Computed values

GGA-PBE predicts that indium aluminum arsenide (InAl3As4) (#115) has a volume of 25 Å3/atom.

SevenNet-0 (machine-learned potential) predicts that pyrochlore yttrium hafnate has a volume of 13 Å3/atom.

r2SCAN+D3(BJ) predicts that Al2PSb (#123) has a volume of 20 Å3/atom.

r²SCAN gives magnesium mercury oxide (Mg3HgO4) (#10) a volume of 11 Å3/atom.

GGA-PBEsol gives alpha-cristobalite SiO2 (P43212) (at 2.5 GPa) a volume of 13 Å3/atom. As measured, SiO2 (P41212) at ambient pressure has a volume of 14.27 Å³/atom (diffraction).

GGA-PBE gives ZrTaC2 (R-3m) a volume of 12 Å3/atom.

MACE-MPA-0 (machine-learned potential) gives the Au-Ag-In-Sn compound AuAg9InSn (#6) a volume of 19 Å3/atom.

GGA-PBE gives NiPt (Pm-3m) (at 1.5 GPa) a volume of 13 Å3/atom.

DFT-LDA gives zinc cadmium oxide (ZnCdO2) (#123) ((100) plane strained biaxially by +3.6%) a volume of 12 Å3/atom.

GGA-PBE gives ilmenite-type lithium niobate (#148) a volume of 12 Å3/atom. Experimentally, it has a volume of 11.26 Å³/atom (diffraction).

r²SCAN predicts that GeTiO4 (P312) (+1% biaxial strain in the (0001) plane) has a volume of 21 Å3/atom.

GGA-PBEsol gives CdZn5SeTe5 (P3m1) (+1.6% biaxial strain in the (11-20) plane) a volume of 28 Å3/atom.

SevenNet-0 (machine-learned potential) predicts that the Ir-Co-Al compound Ir5Co3Al8 (#38) has a volume of 13 Å3/atom.

PET-OMAD-S (machine-learned potential) gives Br2Cs2I4Sn (#44) (+0.8% strain applied along the [001] axis) a volume of 41 Å3/atom.

DFT-LDA predicts that Y2Sc5N7 (R-3m) (+1% biaxial strain in the (0001) plane) has a volume of 12 Å3/atom.

GGA-PBEsol predicts that Al2AsP (#115) has a volume of 22 Å3/atom.

GGA-PBEsol predicts that cadmium copper oxide (Cd2CuO3) (#71) has a volume of 12 Å3/atom.

SevenNet-0 (machine-learned potential) predicts that vanadium selenide (V2Se5) (#139) (external pressure of 1.5 GPa) has a volume of 35 Å3/atom.

PET-OMat-S (machine-learned potential) gives CdHgTe2 (P-4m2) a volume of 37 Å3/atom.

GGA-PBEsol predicts that SSeZn2 (#156) ((0001) plane strained biaxially by -1.2%) has a volume of 20 Å3/atom.

EAM (force field) gives the Ag-Cu-Al compound AgCuAl2 (#160) ((11-20) plane strained biaxially by +2%) a volume of 16 Å3/atom.

GGA-PBEsol gives anatase (titanium dioxide) (external pressure of 9 GPa) a volume of 11 Å3/atom. As measured, TiO2 (I41/amd) at ambient pressure has a volume of 11.36 Å³/atom (diffraction).

RPBE predicts that Sc2PtPdBi2 (R3m) has a volume of 24 Å3/atom.

GGA-PBEsol predicts that Al3GaN4 (Pm-3m) (at 12 GPa) has a volume of 8 Å3/atom.